Q: What does DFT-PBEsol give for Ta₃SnS₆ (P6₃/mcm, no. 193) (-1.6% biaxial strain in the (11-20) plane)?
A: The volume is 20.1 Å³ per atom.

Task: estimate the PBE+D3(BJ) result for Ba₂OS (R3̄m, no. 166) (+1% biaxial strain in the (0001) plane).
Answer: volume 27.3 Å³ per atom

Task: estimate the MACE-MPA-0 (machine-learned potential) result for Sn₂ZrNbO₆ (R3m, no. 160).
Answer: volume 15.0 Å³ per atom

Task: estimate the PBE+D3(BJ) result for SnVS₂Se₂ (P3̄m1, no. 164).
Answer: volume 21.0 Å³ per atom

Task: estimate the CHGNet 0.3.0 (machine-learned potential) result for B2 YZn (Pm3̄m, no. 221).
Answer: volume 23.1 Å³ per atom
As measured, YZn (Pm-3m) has a volume of 22.90 Å³/atom (diffraction).

Task: estimate the MACE-MPA-0 (machine-learned potential) result for GaAlNAs (R3m, no. 160).
Answer: volume 16.8 Å³ per atom

Q: What does rev-vdW-DF2 give for AuBiNF (P3m1, no. 156)?
A: The volume is 18.6 Å³ per atom.

Q: What does DFT (LDA) give for ordered Ga₀.₅In₀.₅N (P3m1, no. 156)?
A: The volume is 13.0 Å³ per atom.

Q: What does DFT-PBEsol give for HfTi3O8 (Cmmm)?
A: The volume is 10.8 Å³ per atom.

Q: What does SevenNet-0 (machine-learned potential) give for ZnCr₂Se₄ (Fd3̄m, no. 227)?
A: The volume is 21.3 Å³ per atom.

Q: What does EAM (force field) give for CoAgCu₂ (P4/mmm, no. 123) (at 5 GPa)?
A: The volume is 12.9 Å³ per atom.

Q: What does SevenNet-l3i5 (machine-learned potential) give for AlB₂As₃ (P3m1, no. 156)?
A: The volume is 16.4 Å³ per atom.